TiAsTe (Immm): calculated and measured properties

### Volume
| source | value | notes |
|---|---|---|
| experiment | 20.00 Å³/atom | 153 K, diffraction |
| r2SCAN+rVV10 | 20.04 Å³/atom | calculated |
| DFT (PBEsol) | 19.52 Å³/atom | calculated |
| PET-OMAD-S (machine-learned potential) | 19.68 Å³/atom | calculated |
| rev-vdW-DF2 | 20.19 Å³/atom | calculated |
| DFT (r2SCAN) | 20.29 Å³/atom | calculated |
| r2SCAN+D4 | 20.05 Å³/atom | calculated |
| DFT (PBE) | 20.48 Å³/atom | calculated |
| revTPSS | 19.74 Å³/atom | calculated |